Formula, Space group, Case, Method, Remark, Result, expt.
Bi2CoAlO6, Pmm2, -2.4% (001) biaxial strain, LDA+U, not the ground state, magnetic moment 0.40 Bohr magnetons per atom, -
LuInGa2O6, P-3m1, cell parameters taken from ScInGa2O6, DFT (PBEsol), -, electron effective mass m* 0.29 m0, -
CrI2, P21, -, PBE+D3(BJ), -, shortest center-to-vertex distance in the Cr coordination polyhedron 2.726 Å; maximum distance from Cr to its first-shell neighbors 2.741 Å, -
TlFeGeO4, P213, -, PBE+U, -, formation energy -1.70 eV/atom, -
Nb2S5, I4/mmm, -, DFT-LDA, -, mean atomic volume 33.1 Å³ per atom, -
ZrTiI8, C2, -, DFT-LDA, -, mean atomic volume 35.2 Å³ per atom, -
AuCu3OS, R3m, -, DFT (PBE), -, Hill shear modulus 4.38 GPa; Hill-averaged Young's modulus 12.91 GPa; C11 91.43 GPa; C12 79.98 GPa; C13 82.68 GPa; C33 87.19 GPa, -
CdP2, Pna21, -, PET-OMat-S (machine-learned potential), -, formation energy -0.12 eV/atom, -
SnSi5C6, P3m1, -0.8% (0001) biaxial strain, GFN1-xTB (tight binding), -, electron effective mass m* 0.84 m0, -
Ti6CN5, P2/m, -3% [010] uniaxial strain, DFT (r2SCAN), -, unit-cell edge length a 5.246 Å; unit-cell edge length b 2.919 Å; unit cell dimension c 7.425 Å; ρ 5.393 g/cm3; avg. NN distance rNN 2.101 Å; shortest center-to-vertex distance in the N coordination polyhedron 2.094 Å, -
Hf5Al2C3, R-3m, -, PET-OMAD-S (machine-learned potential), without LO-TO splitting, highest Γ-point phonon frequency 606 cm⁻¹, -
Si, Ia-3, at 1.5 GPa, EDIP (force field), -, mean atomic volume 18.5 Å³ per atom, Si (Ia-3) at ambient pressure: volume = 18.26 Å³/atom (diffraction)
Al4P3As, Amm2, -, GFN1-xTB (tight binding), -, Debye temperature from elastic constants 437.0 K, -
δ1-molybdenum mononitride, -, -, SevenNet-l3i5 (machine-learned potential), without LO-TO splitting, highest Γ-point phonon frequency 367 cm⁻¹, -
h-boron nitride, P63/mmc, -1% (0001) biaxial strain, rev-vdW-DF2, -, E(ε) − E(0) 6.389 meV atom⁻¹; average in-plane stress (σxx + σyy)/2 (tensile > 0) -11.38 GPa, -
Al5N4As, I-4, -, PET-MAD-S 1.6+D3(BJ) (machine-learned potential), -, "C44 144.8 GPa; Poisson's ratio (Voigt–Reuss–Hill average) 0.253; theoretical Vickers hardness (Hv, empirical model) 15.20 GPa; longitudinal sound speed in the polycrystalline material 9.174 km s⁻¹; vt (polycrystal) 5.275 km s⁻¹; Debye temperature from elastic constants 757.6 K", -